crystal & symmetry & case & theory & result & experiment \\
\hline
Al$_2$GeS & I$\bar{4}$2d, tetragonal & at 6 GPa & hybrid DFT (HSE06) & theoretical direct band gap 2.090 eV; directionally averaged hole effective mass (harmonic mean) 0.512 mₑ; median photon energy of the optical transitions 4.927 eV & - \\
tetragonal lanthanum vanadate & I4$_1$/amd, tetragonal & +0.75% biaxial strain in the (001) plane & hybrid DFT (HSE06) & theoretical direct band gap 4.689 eV; E(ε) − E(0) 0.763 meV atom⁻¹; average of the two in-plane principal stresses (tension taken as positive) 1.304 GPa & - \\
PtSeO4 & Cmcm & at 7.5 GPa & optB88-vdW & theoretical direct band gap 0.612 eV & - \\
C$_{18}$H$_8$S$_4$ & P2$_1$/c, monoclinic & - & TASK & theoretical direct band gap 2.357 eV & - \\
KSbI$_4$ & C2/m, monoclinic & -0.75% biaxial strain in the (100) plane & rev-vdW-DF2 & theoretical direct band gap 1.607 eV & - \\
C$_2$F$_6$Hg$_2$O$_6$S$_2$ & P$\bar{1}$, triclinic & at 1.5 GPa & r²SCAN+D3(BJ) & theoretical direct band gap 4.017 eV & - \\
Ag$_2$SbInTe$_4$ & C2, monoclinic & on the lattice of Ag2SbGaTe4 & r²SCAN+D3(BJ) & theoretical direct band gap 1.048 eV & - \\
silver(I) arsenate & R3c, rhombohedral & - & GW (G0W0@HSE06) & theoretical direct band gap 1.947 eV & Ag3AsO4 (P-43n): band gap = 1.6 eV (powder) \\
Ge$_2$HCl$_5$ & P2$_1$/c, monoclinic & - & HSE06+D3 & theoretical direct band gap 5.199 eV & - \\
stannous bromide & Pnma, orthorhombic & +3% uniaxial strain along [001] & hybrid DFT (HSE06) & theoretical direct band gap 3.114 eV & unstrained SnBr2 (Pnma): band gap = 3.4 eV \\
zinc tungstate & P2/c, monoclinic & +2% uniaxial strain along [001], other dimensions held & HSEsol & theoretical direct band gap 4.385 eV & - \\
CsCl-type CsBr & Pm-3m & - & GW (G0W0@r²SCAN) & theoretical direct band gap 6.977 eV & band gap = 7.3 eV (CsCl type, mostly low-temperature values) \\